Mg₅Tl₂ (space group Ibam)
functional: Eliashberg theory (on r2SCAN's linear response, with PBEsol's spin-orbit correction)
electron–phonon coupling constant times mean square phonon energy (r2SCAN, including any spin–orbit correction): 106 meV²
ω_log (r2SCAN, with any SOC correction): 9.8 meV

SrIn₃Ga (space group I4mm)
functional: DFT-r2SCAN
total magnetic moment per atom: 0.00 μB/atom

LuWN₂ (010) (space group P-1)
functional: r2SCAN+rVV10
surface energy γ: 2.24 J m-2

Mg₄ZnIn₃ (103) (space group P4/mmm)
functional: r2SCAN+rVV10
electron work function: 3.89 eV

ScSCl (space group Pmmn)
functional: r2SCAN+rVV10
total magnetic moment per atom: 0.00 μB/atom

HfFe₆Ge₆ (space group P6/mmm)
functional: r2SCAN+DMFT at 600 K with a fixed double counting
daylight transmittance of a 10 nm film of the metal from dynamical mean-field theory: 23 %
band gap in the paramagnetic state (DMFT optics): 0.0 eV
optical spectral weight ratio SW_DMFT/SW_band (0.5 eV cutoff): 73 %
optical absorption coefficient α at λ = 5000 nm (DMFT): 28.0 per μm
5000 nm optical reflectivity within DMFT: 83 %
share of incident solar energy absorbed by a flat surface in DMFT: 46.5 %

TiAl₄C₄ (space group P-3m1)
functional: r2SCAN, from the Fermi surface
average plasma frequency ωp: 1.53 eV

LiSnP (space group R-3m)
functional: r2SCAN+rVV10
total magnetic moment per atom: 0.00 μB/atom

GaAl2N3 (space group Cmc21)
functional: G0W0 from r2SCAN, with spin-orbit coupling where it matters, averaged at 300 K, over all directions
average hole effective mass (G0W0): 1.06 m_0

TmCuTe₂ (space group R-3m)
functional: DFT-r2SCAN
ΔEf: -0.87 eV/atom

Zr₃O (20-21) (space group P6₃22)
functional: DFT-r2SCAN
surface energy γ: 1.96 J m-2

Sr2GaIrO6 (space group C2/m)
functional: Meep, on r2SCAN
wire-grid extinction ratio (ER) at λ = 365 nm: 4.1 dB
wire-grid transmittance T at λ = 365 nm: 80 %

TbPt₂Cu₃ (space group P6/mmm)
functional: DFT-r2SCAN
hyperbolic bandwidth: 0.00 eV
chroma C*: 7
lightness in CIE L*a*b* colour space: 81.6
a* (+ red, − green): 0.00
colour coordinate b*: 7
smallest principal value of ħω_p: 3.99 eV

TiSn4O10 (space group P42/mnm), temperature: 300
functional: DFT-PBEsol
lattice thermal conductivity along the most conductive direction at 300 K from the Boltzmann transport equation with PBEsol: 18.47 W/mK
κl,avg (300 K, isotopically pure, BTE, PBEsol): 17.33 W/mK
4ph share of the total scattering rate of heat-carrying phonons in a PBEsol phonon BTE calculation at 300 K: 4.3 %
thermal-conductivity-weighted median phonon mean free path Λ50 at 300 K (Boltzmann transport, PBEsol): 66.7 nm
PBEsol lattice thermal conductivity κa at T = 300 K from the Peierls–Boltzmann equation: 15.85 W/mK
κph,b (300 K, PBEsol BTE): 15.85 W/mK

Sr3CdO4 (space group Pm-3m)
functional: DFT-r2SCAN
bulk modulus K: 101 GPa

Ga2GeTe (space group I-42d)
functional: HSEsol
volume: 25.9 Å³ per atom

Mg₆TiO₈ (311) (space group Fm-3m)
functional: DFT-r2SCAN
remark: may be polar
surface energy γ: 2.04 J m-2

Zr6Nb2O17 (space group C2)
functional: r2SCANh
ΔEf: -3.51 eV/atom

TiNb₂C₂ (space group R-3m)
functional: DFT-PBEsol
G: 120 GPa
Young's modulus E: 308 GPa

Ba₂MnTe₃ (space group Pnma)
functional: r2SCAN+rVV10
phonon MFP at 50% of cumulative κL at 300 K from the Boltzmann transport equation with r2SCAN: 19.8 nm
proportion of heat-carrying phonon scattering due to four-phonon interactions in an r2SCAN BTE calculation at 300 K: 8.4 %

In₂TeSe₂ (space group I4₁md)
functional: r2SCAN+rVV10
volume: 33.9 Å³ per atom

MgBeSi2P4 (space group I-4), temperature: 600, carriers: electrons, doping: 19
functional: DFT-r2SCAN
thermoelectric power factor (PF) anisotropy ratio, best/worst axis, with electron doping optimised for the best axis (AMSET, T = 600 K): 1.2
maximum figure of merit zT under electron doping at 600 K using an assumed lattice thermal conductivity: 0.63
conduction-band deformation potential: 3.4 eV
high-frequency dielectric constant used as input to AMSET: 8.3
static relative permittivity supplied to AMSET: 10.2
effective polar optical phonon energy ħω_po: 61 meV

arsenopyrite-type RuSbTe
functional: r2SCAN+rVV10
G: 83 GPa
Young's modulus E: 203 GPa

Cr₂TeO₆ (space group P4₂/mnm)
functional: r2SCAN+U, at 300 K with vibrations
vibrationally corrected r²SCAN+U equilibrium volume at 300 K: 10.53 Å³ per atom
experiment: volume 10.35 Å³/atom (diffraction)